First-principles data

At the MACE-MPA-0 (machine-learned potential) level, Sc3GaAlN5 in Cm shows an E_form of -1.37 eV per atom.
At the GGA-PBE level, ordered Hf₀.₅Ti₀.₅O₂ in Pmmm ([100]–[010] shear strain: +2.25%) (remark: doubtful) shows a me* of 1.00 m_0.
According to GGA-PBE, AuLuGe in P6₃mc (uniaxial strain ε = +1.5% along [112̄0]) has a strain energy per atom of 1.268 meV atom⁻¹ and a tension-positive uniaxial stress of 1.408 GPa.
At the GGA-PBEsol level, low-temperature 4H-strontium manganese trioxide (remark: not the ground state) shows a volume per atom of 11.6 Å³ per atom. In experiments on SrMnO3 (P63/mmc), the volume is 11.64 Å³/atom (diffraction).
According to PET-OMat-S (machine-learned potential), PdCoSi₄ in R3̄m has an E_form of -0.34 eV per atom.
According to GGA-PBEsol, NiCoSe₂ in P3̄m1 ((0001)-plane biaxial strain: +2%) has an εzz (z normal to the (0001) plane) of -1.761 %.
According to GGA-PBEsol, Ag₂MgSiTe₄ in Aem2 has a volume per atom of 30.6 Å³ per atom.
At the GGA-PBE level, rocksalt titanium mononitride in Fm3̄m (remark: without LO-TO splitting) shows a highest Γ-point phonon frequency of 507 cm^-1.
At the LDA level, ordered InSe₀.₅S₀.₅ in P3̄m1 ((0001)-plane biaxial strain: -4.5%) shows a calculated Eg^dir of 1.084 eV.
According to GGA-PBE, NiCo₂Cu in Pmm2 ([100]–[001] shear strain: +2.25%) has a net magnetic moment μ of 1.02 μB/atom.
According to GGA-PBEsol, AlGa₂N₃ in P3m1 has a total (electronic + ionic) dielectric constant of 9.7.
At the GGA-PBE level, VBC in P-6m2 (+1.2% biaxial strain in the (11-20) plane) shows an electronic density of states near the Fermi level (within about 0.2 eV) of 0.609 states/eV per atom and a mean Fermi velocity ⟨vF⟩ of 4.250 10⁵ m/s.
According to GGA-PBEsol, ZrAl₂SrO₆ in P4/mmm (under 9 GPa pressure) has a volume per atom of 9.6 Å³ per atom.
At the AM05 level, Ag₂Ta in I4/mmm (under 9 GPa pressure) shows an electronic density of states near the Fermi level (within about 0.2 eV) of 0.628 states/eV per atom and a mean Fermi velocity ⟨vF⟩ of 6.356 10⁵ m/s.
At the GGA-PBEsol level, MnCs₄As₂Cl₁₂ in R3̄m shows a unit-cell edge length a of 7.278 Å, a cell parameter along the c axis of 35.47 Å, a crystallographic density Dx of 3.556 g/cm³, a nearest-neighbor distance averaged over all atoms of 2.646 Å, a minimum distance from Cl to its nearest neighbors of 2.335 Å and a longest Cl bond length in the first coordination shell of 2.725 Å.
According to PBE+D3(BJ), AgKN₂O₄ in Cm has an E_form of -0.67 eV per atom.
At the GGA-PBE level, ordered Ge₀.₇₅Si₀.₂₅O₂ in P2 (uniaxial strain ε = +4.5% along [100]) shows a unit-cell edge length a of 4.503 Å, a b lattice parameter of 5.272 Å, a cell parameter along the c axis of 4.714 Å, a crystallographic density Dx of 5.551 g/cm³, a nearest-neighbor distance averaged over all atoms of 1.851 Å and a minimum distance from Si to its nearest neighbors of 1.805 Å.
At the MACE-MPA-0+D3(BJ) (machine-learned potential) level, SnGe2SiO8 in Cmmm shows a bulk elastic modulus of 225 GPa.
At the GGA-PBE level, Sc2AlN3 in P-3m1 (at 3 GPa) shows a volume per atom of 10.4 Å³ per atom.
At the rSCAN level, TiSnO₂S₂ in Cmmm shows a calculated Eg^dir of 0.763 eV.
According to LDA, YScGa2N4 in P4/mmm (on the lattice of YScAl2N4) (remark: doubtful) has an electronic density of states near the Fermi level (within about 0.2 eV) of 0.065 states/eV per atom.
At the HSE06@PBE level, ordered In₀.₈Al₀.₂P in Imm2 (under 6 GPa pressure) shows a calculated Eg^dir of 2.037 eV. In experiments on In0.8Al0.2P (P63mc), the band gap is 1.8 eV (nanostructure, 300 K, broad cathodoluminescence peak assigned to the shell).
According to r2SCAN+rVV10, CdGePb₂O₄ in I4mm has an E_form of -1.08 eV per atom.
According to LDA, Mo₃NbC₂N₂ in Pm ((010)-plane biaxial strain: -1.6%) has an electronic density of states near the Fermi level (within about 0.2 eV) of 0.263 states/eV per atom, a strain energy per atom of 13.95 meV atom⁻¹ and an avg. in-plane stress (+ = tension) of -13.66 GPa.